MnN [I4/mmm]
functional: r2SCAN meta-GGA
cell volume per atom: 9.2 Å³ per atom

SrAg₂GeS₃Se [#1]
functional: PET-MAD-S 1.6 (machine-learned potential)
cell volume per atom: 23.4 Å³ per atom

LiBSe₂ [#122], -1% strain applied along the [001] axis
functional: r2SCAN meta-GGA
cell volume per atom: 17.7 Å³ per atom

LuTeSe₂O [#129]
functional: MACE-MPA-0 (machine-learned potential)
cell volume per atom: 22.9 Å³ per atom

C5FeO5 [C2/c], -1% biaxial strain in the (001) plane
functional: HSE06+D3
cell volume per atom: 15.8 Å³ per atom
expt.: unstrained C5FeO5 (C2/c): volume = 16.01 Å³/atom (diffraction)

Al₅Ga₃N₄As₄ [#8]
functional: r²SCAN+D4
cell volume per atom: 16.5 Å³ per atom

Zr₅BSn₃ [#193]
functional: PET-OMat-S (machine-learned potential)
cell volume per atom: 20.6 Å³ per atom

Ta₂Ir [#139]
functional: DFT (PBEsol)
cell volume per atom: 16.5 Å³ per atom

Mo₇Ni [#10]
functional: EAM (force field)
cell volume per atom: 15.3 Å³ per atom

W₂Ru₅Ni [#38], (001) in-plane biaxial strain of +1%
functional: PET-MAD-S 1.6 (machine-learned potential)
cell volume per atom: 13.8 Å³ per atom

Rb₃CrTe₄ [#217], (001) in-plane biaxial strain of -1.5%
functional: MACE-MPA-0 (machine-learned potential)
cell volume per atom: 43.0 Å³ per atom

C₆H₈O₂ [#15], at 8 GPa
functional: r²SCAN+rVV10
cell volume per atom: 6.7 Å³ per atom
expt.: C6H8O2 (C2/c) at ambient pressure: volume = 9.31 Å³/atom (150 K, diffraction)

In₆TeSe₂S₃ [#156], -1% strain applied along the [11-20] axis
functional: rev-vdW-DF2
cell volume per atom: 29.0 Å³ per atom

ScOI [#12]
functional: DFT-LDA
cell volume per atom: 21.2 Å³ per atom

Mg2SbN3 [C2/c]
functional: r2SCAN meta-GGA
cell volume per atom: 12.7 Å³ per atom

TaTiCo₆ [#107]
functional: DFT (PBEsol)
cell volume per atom: 11.4 Å³ per atom